formula  symmetry  method  bulk modulus K [GPa]  experimental value
TbPO<sub>4</sub>  I4<sub>1</sub>/amd, No. 141  HSEsol  160  -
rocksalt LaTe  Fm-3m, No. 225  DFT-r2SCAN  58  bulk modulus 60.6 GPa
MnB<sub>4</sub>  P2<sub>1</sub>/c, No. 14  BLYP, Reuss's bound, as under hydrostatic pressure  234  bulk modulus 254 GPa (monoclinic, Peierls-distorted, synchrotron powder X-ray diffraction in diamond anvil cell)
calcite (CaCO<sub>3</sub>)  -  MS2, Reuss's bound, as under hydrostatic pressure  76  bulk modulus 73 GPa (calcite, 298 K, adiabatic, polycrystalline average)
NH4Cl  P-43m  DFT (LDA)  36  NH4Cl (solid, Pm-3m): bulk modulus 17.8 GPa (298 K, adiabatic)
CdTe  -  PET-OMAD, Reuss's bound at 300 K, on a structure that the potential relaxed and DFT didn't  39  bulk modulus 42.1 GPa
CsMnBr<sub>3</sub>  P6<sub>3</sub>/mmc, No. 194  r2SCAN0  15  -
rocksalt RbCl  Fm-3m, No. 225  optB86b-vdW  18  bulk modulus 15.6 GPa (rocksalt, 293 K)
cubic Y<sub>2</sub>O<sub>3</sub>  -  PBE0  149  bulk modulus 150 GPa (cubic)
ilmenite FeTiO3  R-3  LAK, under hydrostatic pressure  195  bulk modulus 177 GPa (ilmenite, isothermal, K' fixed at 4, high-pressure X-ray diffraction)
layered LiCoO2  R-3m  vdW-DF3-opt2  155  bulk modulus 149 GPa
chalcopyrite CdGeAs<sub>2</sub>  -  DFT-PBE  52  bulk modulus 70 GPa
beta′-CuZn  -  PET-MAD, Reuss's bound at 300 K, on a structure that the potential relaxed and DFT didn't  105  bulk modulus 116.2 GPa (298 K, adiabatic)
zincochromite (ZnCr<sub>2</sub>O<sub>4</sub>)  -  r2SCAN+U  199  bulk modulus 183.1 GPa (spinel)
half-Heusler ZrCoSb  -  vdW-DF3-opt2  142  bulk modulus 135 GPa
rock-salt AgCl  Fm-3m  DFT-r2SCAN  51  bulk modulus 43.4 GPa (295 K, from elastic constants)